Calculated properties

formula & symmetry & case & observed & functional & result \\
\hline
NbO4Sc & P-4m2 & - & NbO4Sc (monoclinic wolframite-type, P2/c): band gap 4.8 eV (powder, UV-vis diffuse reflectance) & DD-RSH-CAM & computed minimum direct band gap 4.122 eV \\
As4GeS8 & F-43m & pressurized to 3 GPa & - & DFT-HSE06 & computed minimum direct band gap 2.140 eV; median energy of optical excitations 4.638 eV \\
TiBr2I2 & Cmmm & +3.6% shear strain between [001] and [100] & - & CAM-B3LYP & computed minimum direct band gap 4.011 eV \\
SnC & P63mc & -1.6% uniaxial strain along [11-20] & - & DFT-PBEsol & computed minimum direct band gap 0.839 eV \\
Hg3Mg2Se5 & I-4m2 & lattice fixed to that of Mg2Hg3S5 & - & revM06 & computed minimum direct band gap 2.979 eV; median energy of optical excitations 7.918 eV \\
Se2W & P-6m2 & pressurized to 4 GPa & Se2W (P63/mmc) at ambient pressure: smallest direct gap 1.69 eV (0 K, reflectance of the A exciton) & DD-r²SCANH & computed minimum direct band gap 2.283 eV \\
MgSeTeZn & R3m & - & - & DFT-HSE06 & computed minimum direct band gap 1.462 eV; mh* (harmonic average over directions) 0.388 mₑ \\
AlGeTe3 & P-31m & - & - & DFT-HSE06 & computed minimum direct band gap 1.770 eV \\